| Compound | Space group | Case | Functional | Remark | Result | experiment |
|---|---|---|---|---|---|---|
| CaF2 | Fm-3m | S substituting for F, 1 in 16 | SevenNet-l3i5 (machine-learned potential) | doubtful | energy of substitution 6.65 eV | - |
| YPtGa3 | I-4m2 | (100) surface, 6.1 Å film | DFT-PBEsol | - | surface energy per unit area 1.30 J m-2 | - |
| trigonal GeSiC2 | P3m1 | As substitutional on C (As_C) (next to 3 Si), 1 in 18 | PET-OMAD-S+D3(BJ) (machine-learned potential) | - | energy of substitution 1.24 eV | - |
| RbKAg8Te3Se3 | Pmm2 | - | MACE-MPA-0 (machine-learned potential) | - | ω_max(Γ) of the simulation cell 141.5 cm⁻¹; energy relative to the composition-weighted average of K2Ag8Te3Se3 and Rb2Ag8Te3Se3 in their Pmm2 forms 0.770 meV per atom | - |
| CuTe | Fm-3m | (110) surface, 9.5 Å film | DFT-r2SCAN | doubtful: it includes the strain energy of another functional's geometry | surface energy per unit area 0.53 J m-2 | - |
| CdSiO3 | R32 | - | AM05 | - | calculated bandgap energy 1.63 eV | CdSiO3 (P21/c): band gap = 5.1 eV (powder, 10 K, synchrotron UV-VUV luminescence excitation edge) |
| orthorhombic tin oxide (SnO) | Pmn21 | isolated sheet, 1 layer | r2SCAN+rVV10 | - | electron affinity (EA) 2.84 eV | SnO (P4/nmm): electron affinity = 3.8 eV (printed film about 4 nm thick, UPS) |
| (010) monoclinic GeSiN2O surface | Cm | 7.5 Å film | DFT-PBEsol | - | average nearest-neighbor distance 1.690 Å; slab thickness between the outermost nuclei 7.145 Å; min. internuclear distance 1.624 Å | - |
| hexagonal intermetallic HfAuGa | P-6m2 | - | DFT-PBE | - | electronic density of states near the Fermi level (within about 0.4 eV) 0.478 states/eV per atom | - |
| YNi2Si2 | I4/mmm | (100) surface, 3.9 Å film | DFT-r2SCAN | doubtful: it includes the strain energy of another functional's geometry | surface energy per unit area 1.89 J m-2 | - |
| L10 NiFe | P4/mmm | (110) surface, 8.9 Å film | DFT-PBE | - | electronic density of states near the Fermi level (within about 0.2 eV) 0.854 states/eV per atom; maximum local spin moment 2.963 Bohr magnetons | - |
| orthorhombic GeS | Pnma | isolated sheet, 1 layer | HSE06@PBE | - | calculated bandgap energy 2.36 eV | GeS (Pnma): band gap = 1.6 eV (nanostructure, 60 layers, absorption edge) |
| rhombohedral scandium indium nitride (ScInN2) | R-3m | (11-20) face, 4.9 Å film | DFT-PBE | - | surface energy per unit area 2.09 J m-2 | - |
| In | - | film, in (111) orientation,, about 9 Å thick, with W for the outermost In | DFT-PBE | - | electronic density of states near the Fermi level (within about 0.2 eV) 1.315 states/eV per atom | - |
| (010) monoclinic Al2GeSiO7 surface | Cm | 7.9 Å film | DFT-PBE | - | ionization potential 7.31 eV | - |
| rhombohedral ZnGeO3 | R32 | - | DFT-PBE | - | E_form -1.49 eV/atom | - |
| monoclinic intermetallic InAl5 | C2/m | - | revTPSS | - | electronic density of states near the Fermi level (within about 0.4 eV) 0.392 states/eV per atom | - |
| monoclinic gallium aluminum oxide (GaAlO3) | Cm | P substitutional on O (P_O) (next to 1 Al and 2 Ga), 5.56% P | DFT-PBEsol | - | cell length a 12.44 Å; b-axis lattice constant 3.057 Å; c 5.722 Å; average bond length at the dopant site (3 nearest neighbors) 2.193 Å; atomic volume change ΔΩ/Ω0 5.692 % | - |
| In7AlN8 | P-42m | neutral H interstitial, 32-atom cell, from the pure elements | DFT-PBE | - | formation enthalpy 0.74 eV | - |
| wurtzite SiGe | P63mc | - | DFT-r2SCAN | - | cell volume per atom 21.3 Å³ per atom | - |
| B20 RuGe | - | - | rSCAN | - | calculated bandgap energy 0.17 eV | band gap = 0.15 eV (B20 cubic, ceramic, electrical resistivity) |
| triclinic Sb4Se3Te3 | P-1 | I substitutional on Te (I_Te) (3-fold site), 1 in 9 | SevenNet-0+D3(BJ) (machine-learned potential) | - | energy of substitution -0.64 eV | - |
| 2H-SiC | - | - | GFN1-xTB (tight binding) | - | θD from the mean sound velocity 987.2 K | SiC (phase not stated): Debye temperature = 1200 K (298 K) |
| orthorhombic hafnium nickel silicide (HfNiSi2) | Pmn21 | - | DFT-PBEsol | - | cell length a 3.830 Å; b-axis lattice constant 5.616 Å; c 5.128 Å | - |